## Fe3Sn (P63/mmc), spins alternating (0001) planes
RPBE results
magnetic moment: 0.0 μB per atom
expt.: Fe3Sn (P63/mmc): saturation moment per atom 1.7 μB (single crystal, 2 K, SQUID magnetometry)

## fergusonite yttrium tantalate (C2/c)
DFT-LDA results
volume: 12 Å³ per atom
expt.: YTaO4 (P2/c): volume 12.22 Å³/atom (diffraction)